Compound, Space group, System, expt., Method, Remark, Theoretical lowest direct band-gap energy E_dir [eV]
Ga2Al2Se3S, P3m1, -, -, HSE06@PBE, -, 2.384
cubic perovskite SrTiO3, -, -, smallest direct gap = 3.75 eV (cubic perovskite), DFT-HSE06, -, 3.686
Sn2S3Se, P3m1, "(0001) in-plane biaxial strain of +1%, no out-of-plane cell relaxation", -, PBE0@PBE, -, 2.493
Mo2SeTe3, P3m1, under uniaxial strain of -3% in the [0001] direction, -, GLLB-SC, -, 0.969
LiVF3, R-3, +1% biaxial strain in the (0001) plane, -, WC, -, 2.143
Mg2OsH6, Fm-3m, "(111) in-plane biaxial strain of +3%, no out-of-plane cell relaxation", -, GW (G0W0 from PBE), -, 4.540
Mo2S3Se, P-6m2, -, -, HSE06@PBE, -, 1.530
Mo3SnS8, P-6m2, -, -, DFT-PBEsol, doubtful: the gap is so narrow that the bands may be crossed or inverted, 1.099
Ba2BiTaO6, I4/m, "uniaxially strained by +2.4% along [001], zero transverse strain", "Ba2BiTaO6 (R-3): band gap = 3.2 eV (film, 40 nm, optical absorption)", HSE06@PBE, -, 3.865
B1 CsCl, -, at 3 GPa, "CsCl (CsCl type, Pm-3m) at ambient pressure: band gap = 8.3 eV (mostly low-temperature values)", HSE06@PBE, -, 6.297
ScInAlN3, Imm2, under uniaxial strain of -0.5% in the [100] direction, -, DFT-PBE, -, 1.877
TiSnS2Se2, P3m1, -, -, PBE+D3(BJ), doubtful: the gap is so narrow that the bands may be crossed or inverted, 0.249
MgZnSe2, P3m1, under uniaxial strain of +2.25% in the [0001] direction, -, GW (G0W0 from PBE), -, 2.802
TlGaTi2S6, Pmm2, +0.8% biaxial strain parallel to (001), -, DFT-PBEsol, doubtful: the gap is so narrow that the bands may be crossed or inverted, 0.329
GeS, R3m, +0.75% biaxial strain parallel to (0001), "unstrained GeS (Pnma): smallest direct gap = 1.7 eV (single crystal, 20 K, photoreflectance)", GW (G0W0 from PBE), "doubtful: the step to a band edge, which was taken from another method's bands, may not hold here", 0.236
MgSnSe2, P4mm, -, -, DFT (LDA), doubtful: the gap is so narrow that the bands may be crossed or inverted, 0.333
CdZnS2, P3m1, +3% biaxial strain parallel to (11-20), -, DFT-PBEsol, -, 0.979
ScPb2NbO6, Amm2, -, "ScPb2NbO6 (alloy, Pm-3m): band gap = 3.2 eV (optical absorption edge)", WC, -, 2.733
ZnCdHfGeO6, R3, -, -, DFT-PBEsol, -, 2.268
Rb3Ge3Br2ClI6, Cm, -0.75% biaxial strain in the (001) plane, -, HSE06@PBE, -, 0.971
Al3As2Sb, Imm2, under uniaxial strain of +2.4% in the [100] direction, -, GW (G0W0 from PBE), -, 1.774
MgCdZn2O4, Amm2, +1.2% biaxial strain parallel to (001), -, DFT-PBE, -, 0.748
Ce3SnO8, C2/m, -, -, HSE03, -, 3.161
Cd2SSe, P-4m2, under uniaxial strain of -2% in the [100] direction, -, DFT-PBE, -, 0.642